Computed values

Task: estimate the PET-OMAD-S (machine-learned potential) result for Y6InC2Pb [P4/mmm].
Answer: GH 66.16 GPa, VRH-averaged elastic modulus E 154.8 GPa, single-crystal elastic constant C11 177.2 GPa, single-crystal elastic constant C12 28.52 GPa, single-crystal elastic constant C13 28.63 GPa and single-crystal elastic constant C33 176.6 GPa

Q: What does DFT (PBEsol) give for In5PAs2Sb2 [R3m]?
A: The average volume per atom is 30.1 A^3/atom.

Q: What does DFT (PBEsol) give for SnGe [I212121] ((001) in-plane biaxial strain of -0.8%)?
A: The mean density of states in a window of roughly ±0.2 eV centred on EF is 0.059 states/eV per atom, the strain-induced change in total energy is 1.077 meV per atom and the average in-plane stress (tensile positive) is -0.689 GPa.

Q: What does HSE06@PBE give for NaBaZrBiO6 [F-43m]?
A: The computed energy gap is 3.17 eV.

Task: estimate the revPBE result for AuCu5Sn6 [P-3m1] ((10-10) in-plane biaxial strain of +3%, no out-of-plane cell relaxation).
Answer: mean density of states in a window of roughly ±0.4 eV centred on EF 0.340 states/eV per atom

Q: What does PET-OMat-S (machine-learned potential) give for GeSnC2 [R3m] (+1.6% uniaxial strain along [0001])?
A: The average volume per atom is 14.9 A^3/atom.

Task: estimate the DFT (PBEsol) result for ZnO.
Answer: single-crystal elastic constant C33 213.8 GPa, single-crystal elastic constant C44 36.27 GPa, Poisson's ratio from the Hill-averaged bulk and shear moduli 0.372, longitudinal wave speed cL in a polycrystal 5.928 km s⁻¹, polycrystalline shear wave velocity 2.673 km s⁻¹ and θD from the mean sound velocity 393.6 K
In the lab, it shows a C33 of 210.9 GPa (zincite, single crystal, 298 K), a C44 of 42.5 GPa (hexagonal, single crystal, 293 K), a Poisson's ratio of 0.34, a longitudinal speed of sound of 6400 m/s (hexagonal, point group 6mm, single crystal, extensional mode), a transverse speed of sound of 2868 m/s (ceramic, conventionally sintered, extrapolated to zero porosity, ultrasonic velocity) and a Debye temperature of 400 K (wurtzite, 300 K).

Task: estimate the vdW-DF2 result for Sr2ZrSnO6 [Pmna].
Answer: average volume per atom 14.9 A^3/atom

Task: estimate the rev-vdW-DF2 result for MoO3 [Cmcm] ((010) in-plane biaxial strain of +1%).
Answer: average volume per atom 12.8 A^3/atom
In the lab, unstrained MoO3 (Pnma) shows a volume of 12.69 Å³/atom (diffraction).

Q: What does GFN1-xTB (tight binding) give for PbSi7C8 [P3m1] (16 GPa)?
A: The computed energy gap is 1.37 eV.

Q: What does DFT (PBE) give for PdSi [P213] (lattice fixed to that of CoSi)?
A: The average distance from each atom to its closest neighbor is 2.359 Å and the avg. NN distance at the Pd site (13 neighbors) is 2.541 Å.

Q: What does DFT (PBEsol) give for PbSc2ZrO6 [R32] (16 GPa)?
A: The hole effective mass (harmonic mean over directions) is 1.728 m₀.

Task: estimate the HSE06@PBE result for InYO3 [P3m1] (lattice fixed to that of LaYO3).
Answer: computed lowest direct bandgap 2.454 eV

Task: estimate the HSE06 hybrid DFT result for zinc-blende AlAs [F-43m].
Answer: computed energy gap 2.12 eV
In the lab, it shows a band gap of 2.16 eV.

Q: What does HSE06 hybrid DFT give for a sheet of Sn2SiGeSe8 (+2.4% biaxial strain in its plane)?
A: The electron affinity χ is 5.70 eV.

Q: What does MACE-MPA-0 (machine-learned potential) give for AgCo5Sn2 [Pm]?
A: The compression modulus is 144 GPa.

Task: estimate the PBE0@PBE result for BaCaHf2O6 [P4/mmm].
Answer: computed lowest direct bandgap 6.246 eV

Task: estimate the DFT-LDA result for CsCl-type RuSi (remark: without LO-TO splitting).
Answer: ω_max(Γ) 238 cm^-1

Task: estimate the DFT (PBEsol) result for BaCaTi2O6 [P4/mmm] ((001) in-plane biaxial strain of +1.5%).
Answer: average electron effective mass 0.56 m₀

Q: What does MACE-MPA-0 (machine-learned potential) give for ScGaO3 [R32] (8 GPa)?
A: The average volume per atom is 10.5 A^3/atom.

Q: What does DFT (PBE) give for InAlPSb [P3m1]?
A: The lattice constant a is 4.254 Å, the c is 7.136 Å, the calculated density is 4.374 g cm⁻³ and the average distance from each atom to its closest neighbor is 2.585 Å.

Q: What does DFT (PBEsol) give for La2LuScO6 [Pm]?
A: The lattice constant a is 6.225 Å, the b-axis lattice constant is 4.010 Å, the c is 6.621 Å, the calculated density is 6.172 g cm⁻³, the average distance from each atom to its closest neighbor is 2.128 Å and the lattice parameter β (conventional cell) is 104.8 degrees.

Task: estimate the r2SCAN meta-GGA result for stannite-type Cu2HgGeS4 (+2.25% axial strain along [110] at fixed cross-section).
Answer: strain-induced change in total energy 3.627 meV per atom and axial stress under uniaxial loading (tensile positive) 2.790 GPa

Q: What does PET-OMat-S (machine-learned potential) give for NiAg [R-3m] (1.5 GPa)?
A: The lowest zone-centre optic mode frequency (negative when imaginary) is 110.1 cm^-1.